Compound  Symmetry  Case  Theory  Remark  Result  measured
HfZr<sub>4</sub>O<sub>10</sub>  No. 139  under biaxial strain of -2.25% in the (001) plane  SCAN  -  hole mass (harmonic mean over directions) 0.724 m_e  -
PbSnBi<sub>2</sub>  No. 160  -  PBE+D3(BJ)  doubtful: the k-mesh, or the interpolation on it, may be too coarse  density of states within about 0.2 eV of the Fermi level 0.556 states/eV per atom; mean Fermi velocity 9.834 10⁵ m/s  -
WZr<sub>3</sub>Si<sub>2</sub>Ge<sub>2</sub>  No. 6  -  PBEsol  -  density of states within about 0.2 eV of the Fermi level 0.539 states/eV per atom  -
Ru<sub>3</sub>Cu<sub>2</sub>NiAl<sub>6</sub>  No. 65  ε = -3.6% along [010], all other strain components zero  PET-MAD-S 1.6 (machine-learned potential)  -  energy relative to the unstrained cell 18.72 meV/atom; uniaxial stress, positive in tension -13.56 GPa  -
hexagonal lanthana  -  under biaxial strain of +2% in the (0001) plane  GW (G0W0 from PBE)  -  calculated band gap 4.9 eV  unstrained La2O3 (P-3m1): band gap 6.0 eV (indirect, approximate)
PbSnO<sub>3</sub> (lead metastannate)  No. 38  -  r2SCAN  -  density 8.981 g/cm³; mean distance to the nearest neighbour 2.109 Å; lattice constant a 4.085 Å; lattice constant b 5.794 Å; lattice constant c 5.842 Å; mean distance from the Sn site to its 6 nearest neighbours 2.061 Å  PbSnO3 (phase not stated): density 8.1 g/cm³
cubic STO  No. 221  -  PBEsol  -  calculated smallest direct gap 2.168 eV  smallest direct gap 3.74 eV (photoelectrolysis quantum efficiency)
W2Mo2S7Se  Cm  +2.4% biaxial strain in the (100) plane  rev-vdW-DF2  -  mean electron mass 0.66 m_e  -
K2Li2AsBr  #160  -  PBEsol  -  lattice constant a 5.080 Å; lattice constant c 26.26 Å; density 2.096 g/cm³; mean distance to the nearest neighbour 2.874 Å; shortest distance from Br to its first shell of neighbours 3.174 Å; longest distance from Br to its first shell of neighbours 3.347 Å  -
6H-SiC  P63mc  started as P63mc  PET-OMAD-S (machine-learned potential)  -  bulk modulus 213 GPa  bulk modulus 230.2 GPa (6H, pressure derivative fixed at 4, XRD)
2H-copper indium oxide  -  under biaxial strain of +1.2% in the (0001) plane  r²SCAN+D3(BJ)  -  calculated band gap 0.7 eV  -
rock-salt ScN  Fm-3m  -  r²SCANh  -  calculated band gap 0.9 eV  band gap 1.2 eV (rock salt, ARPES)
MgAl  Pm-3m  -  SCAN  -  energy of formation 0.1 eV/atom  -
WSiO<sub>4</sub>  No. 109  -  MACE-MPA-0 (machine-learned potential)  -  bulk modulus 211 GPa  -
antifluorite diiridium phosphide  -  -  MACE-MPA-0 (machine-learned potential)  without LO-TO splitting  top optical phonon 299 cm-1  -
ottemannite Sn2S3  Pnma  +2.25% shear strain between [010] and [001]  LDA  doubtful  mean electron mass 0.81 m_e  -